| Compound | Symmetry | Method | Remark | Calculated band gap E_g [eV] | expt. |
|---|---|---|---|---|---|
| CdBa15O4F24 | Cm, No. 8 | PBE0 | - | 5.49 | - |
| Dy5BS4 | I4/m, No. 87 | DFT-r2SCAN | 4f levels left out | 0.00 | - |
| Sn2Zn2Sb3P | C2, No. 5 | G0W0 with spin-orbit coupling | - | 0.44 | - |
| HfTe5 | Cmcm | r2SCAN+D4 | - | 0.00 | band gap 0.01 eV (single crystal, 4.2 K, magneto-infrared Landau level spectroscopy) |
| CuPtAsSe2 | P2/c | r2SCAN+rVV10 | - | 0.00 | - |
| In2CaSe4 | R-3m, No. 166 | evGW0 | - | 1.47 | - |
| Zn2Na2S3 | C2/c, No. 15 | DFT-HSE06 | - | 3.40 | band gap 3.6 eV (powder, diffuse reflectance) |
| GaCu2S3 | Cc, No. 9 | DFT-HSE06 | - | 0.00 | - |
| PtCaF6 | R-3, No. 148 | DFT-HSE06 | - | 4.97 | - |
| Li2HfF6 | P-31m | DFT-r2SCAN | - | 8.30 | - |
| Cu15Mg8MnO32 | C2/m | r2SCAN+U | - | 0.77 | - |
| Zn6VO16P3 | P1, No. 1 | DFT-HSE06 | - | 5.19 | - |
| CrIn3Bi12O28 | P1, No. 1 | DFT-HSE06 | - | 0.99 | - |
| Zr6ZnN3 | P21/m, No. 11 | DFT-HSE06 | - | 0.00 | - |
| CaTiB2O6 | R-3, No. 148 | DFT-HSE06 | - | 4.91 | - |
| Cd2ZnTe2Se | Imm2 | DD-r2SCANH with spin-orbit coupling | - | 1.50 | - |